DFT results

crystal & space group & experimental value & method & result \\
\hline
metamunirite (sodium vanadium trioxide) & - & NaVO3 (C2/c): band gap 3.1 eV (powder, 295 K, diffuse reflectance) & r²SCAN & theoretical smallest direct gap 3.44 eV \\
Ba3NiOs2O9 & P-3m1 & - & r2SCAN+U & theoretical smallest direct gap 1.15 eV \\
LiLuO$_{2}$ & Pnma & - & HSE06 & theoretical smallest direct gap 6.14 eV; D$_{calc}$ 7.56 g/cc \\
Nb(BF4)F4 & P2/c & - & r²SCAN & theoretical smallest direct gap 4.82 eV \\
MgP2N4 & I-4 & - & HSE06 & theoretical smallest direct gap 6.22 eV \\
Al$_{2}$BaTe$_{4}$ & P4/nbm & - & r2SCANh & theoretical smallest direct gap 2.55 eV; D$_{calc}$ 4.64 g/cc \\
orthorhombic BaBr2 & Pnma & - & HSE06 & theoretical smallest direct gap 5.35 eV \\
NaCdSb & P63/mmc & - & HSEsol & theoretical smallest direct gap 0.74 eV; D$_{calc}$ 5.14 g/cc; formation energy with respect to competing phases 71 meV per atom \\